Simulation summary

SnHf2SiO8 in Imm2 was studied in PBE, where its CBM effective mass equals 0.37 mₑ.

The (110) surface of FeCoB in Fmmm (7.1 Å film) was studied in PBE (remark: doubtful: it includes the strain energy of another functional's geometry), where its γ_surf equals 2.72 J/m².

Within RPBE, PtCuSn2(10-10) surface in P-3m1 (7.0 Å film) (remark: doubtful: the k-mesh, or the interpolation on it, may be too coarse) is found to have a density of electronic states g(E) within roughly 0.2 eV on either side of the Fermi level of 0.464 states/eV per atom.

Within SevenNet-l3i5+D3(BJ) (machine-learned potential), In3Al2P2As3 in R3m (remark: without LO-TO splitting) is found to have a highest phonon wavenumber at q = 0 (without LO–TO splitting) of 433 cm-1.

Zr on the Ti site in L12 TiPd3 (1 in 8) was studied in PBEsol, where its substitution energy equals -0.60 eV.

Within PBE+D3, MgCdSe2(110) surface in I-42d (17.0 Å film) (remark: doubtful: it includes the strain energy of another functional's geometry) is found to have a γ_surf of 0.55 J/m².

Within PBEsol, a neutral O vacancy (next to 1 Ge and 2 Sn) in SnGeO4 in Cmmm (24-atom cell, from the pure elements) is found to have a formation energy of 3.88 eV.

Within PBE+D3(BJ), an ultrathin sheet of Sc2Sb2SeTe5 in Cm (2 layers) (remark: doubtful) is found to have an E_vac − E_CBM of 4.80 eV.

Within PBEsol, C substituting for N (site 2 of 7) in Y3Sc2Al2N7 in R3m (1 in 21) (remark: doubtful: it includes the strain energy of another functional's geometry) is found to have a substitution energy of 4.15 eV.

Within PBEsol, the (0001) surface of Mg3Sn in P63/mmc (10.4 Å film) is found to have a γ_surf of 0.54 J/m².

In on the Ge site (site 5 of 7) in Ge7Sn in P3m1 (14.3% In) was studied in PBEsol, where its a equals 4.115 Å, its c-axis lattice parameter equals 13.93 Å, its average distance from the impurity site to the 4 nearest atoms equals 2.623 Å and its per-atom volume change ΔV/V0 equals 5.004 %.

CaCuO2 in P4/mmm was studied in PBEsol, where its density of electronic states g(E) within roughly 0.4 eV on either side of the Fermi level equals 0.178 states/eV per atom.

A neutral In vacancy (site 1 of 2) in Mg3In2SiO8 in P1 (28-atom cell) was studied in SCAN, where its total spin magnetic moment of the cell equals 3 Bohr magnetons and its largest local magnetic moment (spin contribution) equals 0.629 Bohr magnetons.

HfTiN2 in P4/nmm was studied in PET-OMAD-S (machine-learned potential), where its C44 equals 106.6 GPa, its isotropic Poisson ratio (VRH) equals 0.249, its longitudinal acoustic velocity (polycrystalline average) equals 6.655 km s⁻¹, its transverse acoustic velocity vT in polycrystalline form equals 3.845 km s⁻¹ and its Debye temperature ΘD from the average sound velocity equals 580.6 K.

Within optB88-vdW, In2ScGaAl4O12 in P1 is found to have a hole effective mass (harmonic mean over directions) of 6.087 mₑ.

An ultrathin sheet of GeSb2SeTe3 in R3m (2 layers) was studied in rVV10, where its energy of cleavage equals 0.59 J/m².

cubic boron nitride(110) surface (12.8 Å film) was studied in PBE, where its γ_surf equals 2.78 J/m².

Within PBE, NiCuAl in P3m1 is found to have a wavenumber of the lowest-lying optical phonon at the Brillouin zone centre (negative if imaginary) of 105.0 cm-1.

In the lab, Na2PtO2 (Immm) shows a volume of 13.71 Å³/atom (diffraction). Na2PtO2 in Immm was studied in PBE, where its volume per atom equals 14.2 Å³ per atom.

Within PBEsol, an ultrathin sheet of W3Se4S2 (remark: doubtful: the cell and its end members may not have kept one structure) is found to have a mixing enthalpy ΔH_mix with respect to WS2 and WSe2 in the same 2D structure of -2.261 meV atom⁻¹.

Within HSE06@PBE, GaBP2 in P3m1 is found to have a calculated E_gap of 1.01 eV.

Within r2SCAN, CdSnSb2(11-20) surface in R3m (9.3 Å film) is found to have an E_vac − E_CBM of 4.52 eV.

A (110) film of AlAs (about 12 Å thick, with Sb for the outermost As) was studied in PBE0@PBE, where its calculated E_gap equals 1.71 eV.

In on the Sn site (site 2 of 4) in Sn2Ge2C in Cm (12.5% In) was studied in r2SCAN (remark: doubtful), where its density of electronic states g(E) within roughly 0.4 eV on either side of the Fermi level equals 0.123 states/eV per atom.